Simulation summary

Crystal; Space group; Case; lab value; Method; Volume [Å³/atom]
AgGaSeSO8; Cm, No. 8; -; -; GGA-PBEsol; 13.0
YInCO; P63mc, No. 186; -; -; GGA-PBEsol; 15.4
C9H4BrN3S2; P21/c; -; volume 13.59 Å³/atom (293 K, diffraction); r2SCAN+D3(BJ); 13.0
CdCr2S4 thiospinel; -; -; volume 19.05 Å³/atom (diffraction); MACE-MPA-0 (machine-learned potential); 19.6
Mg2PdO3; Immm; -; -; SevenNet-0 (machine-learned potential); 10.4
ZnS; P63mc, No. 186; uniaxially strained by +1.2% along [11-20]; unstrained ZnS (4-layer polytype, P63mc): volume 19.81 Å³/atom (diffraction); PET-OMAD-S (machine-learned potential); 19.3
AgCuAu3Sn3; P3m1, No. 156; -; -; r²SCAN; 21.2
RuPt2AgIr4; R-3m, No. 166; -; -; MACE-MPA-0 (machine-learned potential); 16.0
C4H8Cl2N8Zn; P21/c, No. 14; under 3 GPa; C4H8Cl2N8Zn (P21/c) at ambient pressure: volume 12.12 Å³/atom (293 K, diffraction); r2SCAN+D3(BJ); 10.0
Zr3Pt4Sb2As2; I-42m; -; -; GGA-PBEsol; 21.6
Ni3Fe3Cu2; Cmmm; -; -; GGA-PBEsol; 11.0
Ti3Cu; Pm-3m, No. 221; +0.5% (110) biaxial strain; unstrained Ti3Cu (P4/mmm): volume 15.53 Å³/atom (diffraction); GGA-PBEsol; 15.1
In2Ga3AlAs6; C2, No. 5; C2 ordering, 36% unlike pairs; -; r²SCAN; 24.5
LuInH4F2; I4/mmm, No. 139; -; -; r²SCAN; 16.6
GeSi3C3Sn; P3m1, No. 156; uniaxially strained by -1% along [0001]; -; r²SCAN; 14.0
Ge5SnS5Se; P3m1, No. 156; under 3 GPa; -; GGA-PBEsol; 19.3
YFeGa; P4/nmm, No. 129; +2% (110) biaxial strain; -; PET-OMAD-S (machine-learned potential); 18.9
alpha-HgS; -; under 1 GPa; HgS (P3221) at ambient pressure: volume 23.55 Å³/atom (diffraction); PET-OMAD-S+D3(BJ) (machine-learned potential); 21.0
LaNiPd3In; R3m, No. 160; -; -; PET-OMat-S (machine-learned potential); 18.3
TaV2Nb2Si10; I4/mmm, No. 139; -; -; GGA-PBEsol; 13.7
Bi4SeSTe4; Pm, No. 6; -; -; GFN1-xTB (tight binding); 28.0
Mg6SnSiNF; F-43m; -; -; GGA-PBEsol; 16.4
K2ZrTaC6; Fm-3m; -; -; GGA-PBEsol; 16.2
Hf4NbMoN6; Amm2, No. 38; -; -; PET-OMat-S (machine-learned potential); 11.3
Cd3SbBr3; Pm, No. 6; -; -; GGA-PBEsol; 36.4
TiNi3SiGe; P-6m2, No. 187; under 4 GPa; -; PET-MAD-S 1.6 (machine-learned potential); 12.2
Mn2CoGa; P4/mmm, No. 123; -; -; MS2; 12.5
Ba3InO; Pm-3m, No. 221; -; -; HSE; 33.3
V2Mo; P63/mmc, No. 194; -; -; SevenNet-0 (machine-learned potential); 14.2
As2SO5; Cm, No. 8; under 5 GPa; -; HSE; 12.9
TiSeS4; P2/m; -; -; rev-vdW-DF2; 20.1
SnMg2F6; P-62m, No. 189; -; -; PET-OMat-S (machine-learned potential); 14.2